| compound | space group | case | observed | functional | remark | result |
|---|---|---|---|---|---|---|
| CuIn2 | Fm-3m | under a pressure of 20 GPa, starting symmetry I4/mmm | - | PBE+D3(BJ) | - | density of states within about 0.2 eV of the Fermi energy 0.267 states/eV per atom; ⟨vF⟩ 13.42 10⁵ m/s; enthalpy with the Fm-3m phase taken as zero 0.00 meV per atom |
| CuTi | P4/mmm | - | - | DFT (PBE) | doubtful | density of states within about 0.2 eV of the Fermi energy 0.771 states/eV per atom; spin polarization around the Fermi energy -6.06 % |
| VHfN2 | Pmmn | - | - | DFT (PBEsol) | - | density of states within about 0.2 eV of the Fermi energy 0.483 states/eV per atom |
| Zn2SbBr | P3m1 | keeping the Zn2AsBr lattice | - | LAK | - | density of states within about 0.2 eV of the Fermi energy 0.145 states/eV per atom |
| Hg3Cu2Pt3 | P4mm | - | - | DFT (PBEsol) | - | density of states within about 0.2 eV of the Fermi energy 0.357 states/eV per atom |
| Zn2CuNi | Pmmm | +2.4% biaxial (010) strain at constant perpendicular cell length | - | DFT (PBE) | - | density of states within about 0.2 eV of the Fermi energy 0.427 states/eV per atom; ⟨vF⟩ 6.517 10⁵ m/s; average in-plane stress (tensile positive) 5.590 GPa |
| VCoSe4 | Cmmm | under 5 GPa pressure | - | AM05 | - | density of states within about 0.2 eV of the Fermi energy 0.764 states/eV per atom |
| GaRePt2 | Fm-3m | keeping the Pt2MnGa lattice | - | DFT (PBEsol) | - | density of states within about 0.2 eV of the Fermi energy 1.084 states/eV per atom; ⟨vF⟩ 3.050 10⁵ m/s; largest single-site spin moment (m_max) 0.000 Bohr magnetons |
| Sn3C2Ge | I-4m2 | +1% [110] uniaxial strain | - | r2SCAN meta-GGA | doubtful | density of states within about 0.2 eV of the Fermi energy 0.053 states/eV per atom |
| ReWS4 | - | 2D slab, biaxial in-plane strain ε = +1% | - | DFT (PBEsol) | - | density of states within about 0.2 eV of the Fermi energy 0.501 states/eV per atom; total energy per atom referenced to zero strain 1.891 meV per atom; avg. in-plane σ2D (tension > 0) 1.159 N/m |
| PbYNI2 | P-6m2 | - | - | DFT-LDA | doubtful | density of states within about 0.2 eV of the Fermi energy 0.232 states/eV per atom |
| AlHf3C | Pm-3m | keeping the Ti3AlC lattice | - | rSCAN | - | density of states within about 0.2 eV of the Fermi energy 0.321 states/eV per atom |
| TaTiC2 | R-3m | +2% [0001] uniaxial strain | - | rSCAN | - | density of states within about 0.2 eV of the Fermi energy 0.285 states/eV per atom; ⟨vF⟩ 7.178 10⁵ m/s |
| L12 TiPt3 | Pm-3m | - | - | PBEsol+SOC | doubtful | density of states within about 0.2 eV of the Fermi energy 0.343 states/eV per atom; ⟨vF⟩ 2.474 10⁵ m/s |
| AlCuRuW | Pmmm | under 2.5 GPa pressure | - | r2SCAN meta-GGA | - | density of states within about 0.2 eV of the Fermi energy 0.410 states/eV per atom; ⟨vF⟩ 5.565 10⁵ m/s |
| RuLuB | P-62m | under biaxial strain of -2% in the (0001) plane | - | DFT (PBEsol) | doubtful | density of states within about 0.2 eV of the Fermi energy 0.667 states/eV per atom; total energy per atom referenced to zero strain 9.569 meV per atom |
| NbGe2 | I4/mmm | - | - | rSCAN | - | density of states within about 0.2 eV of the Fermi energy 0.284 states/eV per atom; ⟨vF⟩ 7.523 10⁵ m/s |
| WC-type NbN | P-6m2 | - | - | rev-vdW-DF2 | - | density of states within about 0.2 eV of the Fermi energy 0.115 states/eV per atom |
| Ge3C | P-4m2 | - | - | r²SCAN+D3(BJ) | - | density of states within about 0.2 eV of the Fermi energy 0.058 states/eV per atom |
| Mo5Nb2 | Fmmm | +2% [100] uniaxial strain | - | DFT (PBEsol) | - | density of states within about 0.2 eV of the Fermi energy 0.532 states/eV per atom; total energy per atom referenced to zero strain 6.419 meV per atom; σ (uniaxial, tension positive) 6.778 GPa |
| NiSb | F-43m | - | - | r2SCAN meta-GGA | - | density of states within about 0.2 eV of the Fermi energy 0.776 states/eV per atom; ⟨vF⟩ 7.331 10⁵ m/s |
| Pb2Ru3La | P6/mmm | under 3 GPa pressure | - | optB88-vdW | - | density of states within about 0.2 eV of the Fermi energy 1.099 states/eV per atom; spin polarization around the Fermi energy -12.06 %; largest single-site spin moment (m_max) 0.192 Bohr magnetons |
| B2 AlRu | Pm-3m | under 2 GPa pressure | - | revPBE | - | density of states within about 0.2 eV of the Fermi energy 0.789 states/eV per atom; ⟨vF⟩ 5.577 10⁵ m/s |
| FeNi | R-3m | - | FeNi (alloy, Fm-3m): ordered moment = 2.6 μB (for Fe, neutron diffuse scattering) | DFT (PBE) | - | density of states within about 0.2 eV of the Fermi energy 0.890 states/eV per atom; ⟨vF⟩ 3.509 10⁵ m/s; spin polarization around the Fermi energy -49.00 %; largest single-site spin moment (m_max) 2.457 Bohr magnetons |